Computed values

Crystal & Symmetry & Case & Functional & Theoretical widest gap near the Fermi level [eV] & Theoretical gap between filled and empty levels [eV] & experimental value \\
\hline
GeAsSe & - & neutral vacancy on the Se sublattice in a sheet, periodic cell with 24 atoms & DFT-HSE06 & 2.005 & 2.005 & - \\
BaTiO$_3$ & Amm2 & - & DFT-PBEsol & 2.097 & 2.097 & BaTiO3 (P4mm): band gap 3.2 eV \\